{"compound": "tetragonal Sc2ZnGeN4", "space_group": "I-42m", "system": "using the ZnIn2GeN4 cell parameters", "method": "DFT (PBEsol)", "elastic constant C33 [GPa]": 190.6, "elastic constant C44 [GPa]": 60.78, "Poisson's ratio (Hill average)": 0.330, "longitudinal speed of sound in a polycrystal [km/s]": 6.699, "transverse speed of sound in a polycrystal [km/s]": 3.377, "elastic Debye temperature [K]": 476.2}
{"compound": "trigonal ordered HfS1.2Te0.8", "space_group": "P3m1", "method": "rev-vdW-DF2", "volume [Å³/atom]": 25}
{"compound": "monoclinic C2H8N4O3", "space_group": "P21/c", "system": "under 2 GPa pressure", "method": "HSE06+D3(BJ)", "calculated smallest direct gap [eV]": 6.996}
{"compound": "orthorhombic TaBiBa2O6", "space_group": "Pmm2", "method": "PBE0", "calculated smallest direct gap [eV]": 3.988, "experiment": "TaBiBa2O6 (R-3): band gap 3.2 eV (film, 40 nm, optical absorption)"}
{"compound": "monoclinic GaIn5NAs5", "space_group": "Cm", "method": "r2SCAN meta-GGA", "mean distance from the Ga site to its first shell of neighbours [Å]": 1.982}
{"compound": "tetragonal La2Na2SbCl5", "space_group": "I4/mmm", "system": "under 1 GPa pressure", "method": "evGW@r2SCAN", "calculated smallest direct gap [eV]": 0.230}
{"compound": "Ti3NbCN3", "space_group": "Amm2", "method": "TM", "volume [Å³/atom]": 10}
{"compound": "orthorhombic Sc2Se2Te", "space_group": "Immm", "system": "+1% biaxial (001) strain at constant perpendicular cell length", "method": "DFT-LDA", "remark": "doubtful", "mean electron effective mass [m_e]": 0.41}
{"compound": "cubic silver tantalate", "space_group": "Pm-3m", "system": "using the KTaO3 cell parameters", "method": "HSE06 hybrid DFT", "calculated band gap [eV]": 3.4}
{"compound": "rhombohedral Bi8Te3", "space_group": "R-3m", "system": "ε_[0001] = -1%, uniaxial", "method": "r2SCAN+D3(BJ)", "volume [Å³/atom]": 35}
{"compound": "rhombohedral ordered Mg0.25Cd0.75Se", "space_group": "R3m", "method": "HSE06 hybrid DFT", "density [g/cm³]": 4.966, "mean distance to the nearest neighbour [Å]": 2.627, "lattice constant a [Å]": 4.312, "lattice constant c [Å]": 42.20, "mean distance from the Se site to its 4 nearest neighbours [Å]": 2.640}
{"compound": "rhombohedral InScS2", "space_group": "R-3m", "method": "B1WC", "calculated band gap [eV]": 0.9}